According to DFT-r2SCAN, CsRb6Na5O12 in Pmm2 has a volume of 19 Å^3/atom. At the LAK level, Cl substituting for O (next to 2 Zr) in Ba2ZrNbO6 in P4/mmm (16.7% Cl) shows a density of electronic states g(E) within roughly 0.4 eV on either side of the Fermi level of 0.343 states/eV per atom. At the DFT (LDA) level, Cd4Se2STe in #6 (remark: doubtful: the gap is so narrow that the bands may be inverted) shows an electron effective mass m* of 0.04 m_e. According to HSE06@PBE, a phosphorus atom occupying a nitrogen lattice site (P(N)) in NaNO3 in #15 (1 in 6) has a theoretical widest band gap in the vicinity of the Fermi level of 5.156 eV and a theoretical E_gap (HOMO-LUMO) of 5.156 eV. According to PET-OMat-S (machine-learned potential), a neutral hafnium vacancy (V(Hf)) in Hf2CSn MAX phase (32-atom cell, from the pure elements) has an E_f of 4.1 eV. At the DFT-r2SCAN level, AuLuGe (11-20) in #186 (8.7 Å film) (remark: doubtful: it includes the strain energy of another functional's geometry) shows an E_surf of 1.4 J m⁻². According to rev-vdW-DF2, tantalum on a lattice site (Ta(Ti)) (11-fold site) in Ti in #191 (1 in 36) has a density of electronic states g(E) within roughly 0.4 eV on either side of the Fermi level of 1.079 states/eV per atom. At the WC level, the (010) surface of Ga3Al2P4As in Cm (3.9 Å film) shows a theoretical E_gap of 1.9 eV. At the SevenNet-l3i5+D3(BJ) (machine-learned potential) level, a neutral native iodine interstitial (I(i)) in SrBaPI in #160 (28-atom cell, from the pure elements) shows an E_f of -1.0 eV. According to DFT-r2SCAN, YBe2N2Br (11-20) in #187 (4.7 Å film) (remark: doubtful: it includes the strain energy of another functional's geometry) has an E_surf of 0.2 J m⁻². At the DFT-r2SCAN level, the (11-20) surface of NbVC in P3m1 (6.0 Å film) shows a mean nearest-neighbor separation of 2.015 angstrom, a slab thickness d between the centres of the outermost atoms of 4.538 angstrom and a minimum distance between any two atoms of 1.935 angstrom. At the DFT-PBEsol level, EuB6 in #221 shows a magnetic moment of 1.0 μB/atom. When it is measured, the saturation moment per atom is 1 μB (cubic hexaboride). At the DFT-PBE level, delta-SnAu (10-10) in #194 (11.5 Å film) shows an E_surf of 0.5 J m⁻². At the DFT-PBE level, Hf6W6BiSb3 in R3 shows a formation enthalpy of 0.1 eV/atom. At the PET-OMat-S (machine-learned potential) level, the (001) surface of W5Mo2 in C2/m (15.8 Å film) shows an E_surf of 3.2 J m⁻². At the WC level, Al5P3Sb2 in #160 shows a theoretical widest band gap in the vicinity of the Fermi level of 0.318 eV and a theoretical E_gap (HOMO-LUMO) of 0.318 eV. At the DFT-PBE level, TiBaGe in #129 (under -1.6% of biaxial strain in the (001) plane) shows a density of electronic states g(E) within roughly 0.4 eV on either side of the Fermi level of 1.184 states/eV per atom. According to DFT-PBE, SiGe (11-20) in #164 (9.9 Å film, hydrogen-capped) has a CBM depth below vacuum of 3.5 eV. According to DFT (LDA), an atomically thin sheet of 1T-HfSe2 in #164 (2 layers) has a theoretical smallest valence-to-conduction band gap at the same k-point of 1.267 eV. As measured, bulk HfSe2 (1T, P-3m1) has a smallest direct gap of 2.02 eV (reflectivity). According to DFT (LDA), BaCaZr2O6 in I-42m (remark: doubtful: it includes the strain energy of another functional's geometry) has an enthalpy of mixing ΔH_mix from the I4/mcm end members BaZrO3 and CaZrO3 of 12.42 meV atom⁻¹. According to DFT (LDA), CoFe2 (100) in #69 (7.0 Å film) has a WF of 3.8 eV. At the DFT-PBE level, a silicon atom occupying an arsenic lattice site (Si(As)) (site 2 of 5) in Ga2In4PAs5 in #156 (1 in 15) (remark: doubtful: it includes the strain energy of another functional's geometry) shows an energy of substitution of 1.4 eV. According to DFT-PBEsol, the (111) surface of Ru in Fm-3m (6.5 Å film) has a mean nearest-neighbor separation of 2.603 angstrom, a slab thickness d between the centres of the outermost atoms of 4.199 angstrom and a minimum distance between any two atoms of 2.603 angstrom. According to DFT-PBEsol, IrWO4 (001) in #14 (7.8 Å film) has a mean nearest-neighbor separation of 1.895 angstrom, a slab thickness d between the centres of the outermost atoms of 6.505 angstrom and a minimum distance between any two atoms of 1.812 angstrom.